DFT results

Within BLYP, GeO4Ti [F-43m] (at 1.5 GPa) (remark: without LO-TO splitting) is found to have a highest-frequency Γ mode without LO–TO splitting of 995 cm^-1.
Within r²SCAN, beta-brass (CuZn) (remark: without LO-TO splitting) is found to have a highest-frequency Γ mode without LO–TO splitting of 208 cm^-1.
BaPt2S3 [P41212] was studied in SevenNet-l3i5 (machine-learned potential), where its mean atomic volume equals 24.6 Å3/atom. Experiment gives it a volume of 23.55 Å³/atom (diffraction).
Cd3ZnS2Se2 [Pm] (-1.5% uniaxial strain along [010]) was studied in PBE, where its effective mass of electrons equals 0.09 m₀.
Within PBEsol, cadmium fluoride [P42/mnm] is found to have a mean atomic volume of 15.2 Å3/atom. In the lab, CdF2 (Fm-3m) shows a volume of 13.03 Å³/atom (diffraction).
Within LDA, AlAsGaN [P3m1] is found to have an electronic density of states near the Fermi level (within about 0.2 eV) of 0.083 states/eV per atom.
CoGa2In2Tb [Cmcm] was studied in PBE, where its enthalpy of formation equals -0.28 eV atom⁻¹.
Within RPBE, ordered Ta0.5Nb0.5Mo3 [P4/mmm] is found to have an electronic density of states near the Fermi level (within about 0.2 eV) of 0.752 states/eV per atom.
Within optB88-vdW, O6PbY2Zr [R32] is found to have a theoretical energy band gap of 1.97 eV.
ordered GaP0.25Sb0.75 [Cm] was studied in PBE, where its theoretical energy band gap equals 0.00 eV.
Within HSE06@PBE, Sr2ZrSnO6 [P4/mcc] is found to have a theoretical energy band gap of 4.90 eV.
Within LDA, O6PbSr2Ti [I4/m] (remark: doubtful: it includes the strain energy of another functional's geometry) is found to have an enthalpy of formation of -2.76 eV atom⁻¹.
Mg4SSe3 [R3m] was studied in PBE, where its lattice parameter a equals 4.184 Å, its cell parameter along the c axis equals 41.06 Å, its mass density equals 2.930 g/cm3 and its ⟨d_NN⟩ equals 2.543 Å.
Within PBEsol, Co3Cu [P-6m2] is found to have a net spin moment of 1.15 Bohr magnetons per atom.
Within PBEsol, CsF6Rb2Sc [I4/m] (+2.4% biaxial strain in the (110) plane) (remark: doubtful) is found to have a hole conductivity effective mass (directional harmonic mean) of 3.451 m₀.
Within PBE+U, BiSe2Tl [R-3m] is found to have a theoretical energy band gap of 0.00 eV.